[PET-OMat-S (machine-learned potential)] TiMoN (Imma): lowest optical phonon at the zone centre (negative if imaginary) = 128.4 cm⁻¹
[LDA] ZrAsBr, S substituting for Br in a sheet, 1 in 12 (remark: doubtful): work function = 5.25 eV
[PBE] rutile WO2 (P42/mnm), (001) surface, 6.8 Å film: work function = 4.02 eV; vs expt.: WO2 (P21/c): work function 4.95 eV
[PET-OMat-S (machine-learned potential)] (11-20) ordered Zn0.5Hg0.5S0.5Te0.5 surface (P3m1), film thickness 4.3 Å: surface energy = 0.12 J/m2
[HSE06@PBE] β-RuP4 (P-1), (001) surface, 18.6 Å film: electron affinity = 4.37 eV
[PBE+D3(BJ)] ordered Cs0.25Rb0.75AsO2 (Pm): energy of mixing from RbAsO2 and CsAsO2 in the Pbcm structure = 4.355 meV/atom
[PBEsol+D3] (11-20) wurtzite cadmium(II) sulfide surface (P63mc), film thickness 6.2 Å: electron affinity = 3.73 eV; vs expt.: CdS (P63mc): electron affinity 4.5 eV
[PBE] K8ZnHgP2As2 (Pm) (remark: doubtful: it includes the strain energy of another functional's geometry): energy of mixing from K4HgPAs and K4ZnPAs in the R3m structure = 1.516 meV/atom
[PW91] Ta6SnPb (Pm-3) (remark: doubtful: the average over energy may be far from the value at the Fermi level itself, and can even change the other way): density of states within about 0.4 eV of the Fermi level = 0.904 states/eV per atom
[r2SCAN] rock-salt PbSe (Fm-3m), (001) surface, 18.5 Å film: mean distance to the nearest neighbour = 2.897 Å, distance between the film's outermost nuclei = 15.32 Å, shortest distance between two atoms = 2.861 Å
[PBEsol] SnGeSi2O8 (Pm): static dielectric constant = 12.5
[PBE0@PBE] orthorhombic BaCl2 (Pnma), (001) surface, 4.7 Å film: theoretical smallest direct gap = 7.896 eV
[PET-OMAD-S (machine-learned potential)] (010) ordered BiSbS1.5Te1.5 surface (Cm), film thickness 4.1 Å: surface energy = 0.22 J/m2
[SevenNet-0 (machine-learned potential)] Ta2O5 (Cmmm), (010) surface, 6.6 Å film: surface energy = 0.61 J/m2
[revPBE+D3(BJ)] CsPbI3 (P4/mbm): volume = 48.5 Å³/atom; vs expt.: CsPbI3 (Pnma): volume 44.39 Å³/atom (293 K, diffraction)
[revPBE+D3(BJ)] InGaAlAs3 (Cm), Sn substituting for Ga (site 2 of 2), 1 in 6 (remark: doubtful: it includes the strain energy of another functional's geometry): substitution energy = 1.34 eV